DFT results

crystal & space group & theory & remark & result & measured \\
\hline
1T-VSe$_{2}$ & - & r2SCAN+rVV10 & the magnetic order is undecided & maximum local moment m$_{max}$ 1.23 Bohr magnetons; magnetization 0.20 T; spin polarization ratio at the Fermi energy (absolute value) 83 %; energy by which FM order is favored over the best competing order 3.2 meV per magnetic atom & - \\
Ba$_{3}$Mn$_{4}$Zn$_{4}$As$_{4}$Te$_{5}$ & P4$_{2}$/mmc & r2SCAN+rVV10 & - & maximum local moment m$_{max}$ 3.95 Bohr magnetons; magnetization 0.00 T; energy by which FM order is favored over the best competing order -434 meV per magnetic atom & - \\
spinel V$_{3}$O$_{4}$ & - & r²SCAN & the magnetic order is undecided & maximum local moment m$_{max}$ 1.74 Bohr magnetons; magnetization 0.00 T & - \\
BaFe2N2 & Ibam & r²SCAN & - & maximum local moment m$_{max}$ 2.54 Bohr magnetons; magnetization 0.00 T & - \\
NaLaV$_{2}$O$_{5}$F & Pmma & r²SCAN & - & maximum local moment m$_{max}$ 1.14 Bohr magnetons; magnetization 0.00 T; spin polarization ratio at the Fermi energy (absolute value) 0.00 %; energy by which FM order is favored over the best competing order -28 meV per magnetic atom & - \\
Sn2VO3(BO3) & Pc & r2SCAN+rVV10 & the magnetic order is undecided & maximum local moment m$_{max}$ 1.61 Bohr magnetons; magnetization 0.19 T; spin polarization ratio at the Fermi energy (absolute value) 89 %; energy by which FM order is favored over the best competing order 0.0 meV per magnetic atom & - \\
Ti$_{2}$RuO$_{5}$ & Pmmm & r2SCAN+U & the magnetic order is undecided & maximum local moment m$_{max}$ 1.00 Bohr magnetons; magnetization 0.15 T; spin polarization ratio at the Fermi energy (absolute value) 68 %; energy by which FM order is favored over the best competing order 2 meV per magnetic atom & - \\
Sc$_{2}$InN$_{3}$ & Amm2 & r²SCAN & - & maximum local moment m$_{max}$ 0.65 Bohr magnetons; magnetization 0.00 T; spin polarization ratio at the Fermi energy (absolute value) 0.00 %; energy by which FM order is favored over the best competing order -11 meV per magnetic atom & - \\
LaCoInO$_{5}$ & P$\bar{1}$ & r2SCAN+U & - & maximum local moment m$_{max}$ 1.20 Bohr magnetons; magnetization 0.00 T; energy by which FM order is favored over the best competing order -4 meV per magnetic atom & - \\
SrCa$_{4}$Si$_{2}$ & C2/c & r²SCAN & the magnetic order is undecided & maximum local moment m$_{max}$ 0.09 Bohr magnetons; magnetization 0.10 T; spin polarization ratio at the Fermi energy (absolute value) 56 % & - \\
Co$_{4}$Pd$_{6}$Pt$_{4}$Be & I4/mmm & GGA-PBEsol & the magnetic order is undecided & maximum local moment m$_{max}$ 1.85 Bohr magnetons; magnetization 0.51 T; spin polarization ratio at the Fermi energy (absolute value) 24 % & - \\
Co(SO$_{4}$)F & P$\bar{1}$ & r2SCAN+U+rVV10 & - & maximum local moment m$_{max}$ 3.06 Bohr magnetons; magnetization 0.00 T; energy by which FM order is favored over the best competing order -62 meV per magnetic atom & - \\
Hf$_{5}$Fe$_{2}$Cu & P3m1 & r²SCAN & - & maximum local moment m$_{max}$ 2.59 Bohr magnetons; magnetization 0.28 T; spin polarization ratio at the Fermi energy (absolute value) 0.00 %; energy by which FM order is favored over the best competing order 25 meV per magnetic atom & - \\
NiPt & R-3m & r²SCAN & the magnetic order is undecided & maximum local moment m$_{max}$ 1.01 Bohr magnetons; magnetization 0.49 T; spin polarization ratio at the Fermi energy (absolute value) 41 % & Ni0.5Pt0.5 (alloy, Fm-3m): ordered moment = 0.28 μB (for Ni, magnetic diffuse neutron scattering), saturation moment per atom = 0.22 μB (average moment per atom) \\
CrRu$_{3}$Si$_{4}$ & P2$_{1}$ & r²SCAN & - & maximum local moment m$_{max}$ 2.23 Bohr magnetons; magnetization 0.00 T; spin polarization ratio at the Fermi energy (absolute value) 0.00 %; energy by which FM order is favored over the best competing order -32.2 meV per magnetic atom & - \\
Sc$_{2}$GaVN$_{2}$ & P6$_{3}$/mmc & r²SCAN & - & maximum local moment m$_{max}$ 1.45 Bohr magnetons; magnetization 0.00 T; spin polarization ratio at the Fermi energy (absolute value) 0.00 %; energy by which FM order is favored over the best competing order -238 meV per magnetic atom & - \\